{"compound": "ZrCl2F", "space_group": "Cmcm", "method": "r²SCAN+D4", "volume [Å³/atom]": 24.0}
{"compound": "BaNi2P2", "space_group": "I4/mmm", "method": "r²SCAN", "volume [Å³/atom]": 18.4}
{"compound": "LuPtSn", "space_group": "F-43m", "method": "r²SCAN", "volume [Å³/atom]": 23.1}
{"compound": "RbGeH3", "space_group": "R3m", "method": "r²SCAN", "volume [Å³/atom]": 21.0}
{"compound": "Ag13OsO6", "space_group": "Fm-3c", "method": "r²SCAN", "volume [Å³/atom]": 14.4, "experimental value": "volume = 14.28 Å³/atom (diffraction)"}
{"compound": "LaNiPb", "space_group": "I41md", "method": "r²SCAN", "volume [Å³/atom]": 25.1}
{"compound": "Zr6OsIn2", "space_group": "P-62m", "method": "r²SCAN", "volume [Å³/atom]": 22.1}
{"compound": "Sr3SnSe2S2", "space_group": "Fmm2", "method": "r²SCAN", "volume [Å³/atom]": 28.8}
{"compound": "Tl3VO4", "space_group": "P6_3", "method": "r²SCAN", "volume [Å³/atom]": 21.5}
{"compound": "KSnSb", "space_group": "P6_3mc", "method": "HSE", "volume [Å³/atom]": 36.9, "experimental value": "volume = 35.89 Å³/atom (diffraction)"}
{"compound": "Al10SiO17", "space_group": "P6_3mc", "method": "HSE", "volume [Å³/atom]": 10.7}
{"compound": "KBS2O8", "space_group": "P4/ncc", "method": "r²SCAN", "volume [Å³/atom]": 12.6}
{"compound": "Ti2TcRh", "space_group": "Fm-3m", "method": "GGA-PBEsol", "volume [Å³/atom]": 14.3}
{"compound": "HfSI", "space_group": "P4_2/mmc", "method": "r²SCAN+rVV10", "volume [Å³/atom]": 26.0}
{"compound": "Ta2Co3Si", "space_group": "P6_3/mmc", "method": "r²SCAN+rVV10", "volume [Å³/atom]": 12.4}
{"compound": "Li2Si6O13", "space_group": "C2", "method": "r²SCAN+rVV10", "volume [Å³/atom]": 12.9}
{"compound": "BaMo2As2", "space_group": "R-3", "method": "r²SCAN+rVV10", "volume [Å³/atom]": 26.4}
{"compound": "Ta2O4ICl", "space_group": "Amm2", "method": "r²SCAN+rVV10", "volume [Å³/atom]": 17.4}
{"compound": "RhTeI", "space_group": "C2/m", "method": "r²SCAN+rVV10", "volume [Å³/atom]": 27.9}
{"compound": "NaLaMgH6", "space_group": "P3m1", "method": "r²SCAN", "volume [Å³/atom]": 10.8}
{"compound": "ZrTa", "space_group": "P4/nmm", "method": "GGA-PBEsol", "volume [Å³/atom]": 19.9}
{"compound": "Li17Sr6Ni6", "space_group": "Fm-3m", "method": "r²SCAN", "volume [Å³/atom]": 21.0}
{"compound": "Mg2WRe2O12", "space_group": "C2/c", "method": "r²SCAN", "volume [Å³/atom]": 17.7}
{"compound": "Cs2In2Sb2O7", "space_group": "P-3m1", "method": "r²SCAN+rVV10", "volume [Å³/atom]": 23.1}
{"compound": "NaAlSi3O8", "space_group": "P-4", "method": "r²SCAN", "volume [Å³/atom]": 13.9, "experimental value": "NaAlSi3O8 (P-1): volume = 12.77 Å³/atom (diffraction)"}
{"compound": "Y2ScIrC4", "space_group": "Immm", "method": "r²SCAN", "volume [Å³/atom]": 13.2}
{"compound": "HfMoTe", "space_group": "P4/nmm", "method": "r²SCAN+rVV10", "volume [Å³/atom]": 21.8}
{"compound": "BaHfAs2O6", "space_group": "P-3m1", "method": "GGA-PBEsol", "volume [Å³/atom]": 18.7}
{"compound": "Ba3Ca4Pt", "space_group": "R-3m", "method": "GGA-PBEsol", "volume [Å³/atom]": 42.9}
{"compound": "SrIr2Si2", "space_group": "I4/mmm", "method": "r²SCAN", "volume [Å³/atom]": 17.8}
{"compound": "Rb3BP2", "space_group": "Immm", "method": "r²SCAN+rVV10", "volume [Å³/atom]": 32.3, "experimental value": "Rb3BP2 (C2/c): volume = 32.33 Å³/atom (diffraction)"}
{"compound": "Rb2O2H(OH)·H2O", "space_group": "Pm", "method": "r²SCAN+rVV10", "volume [Å³/atom]": 13.4}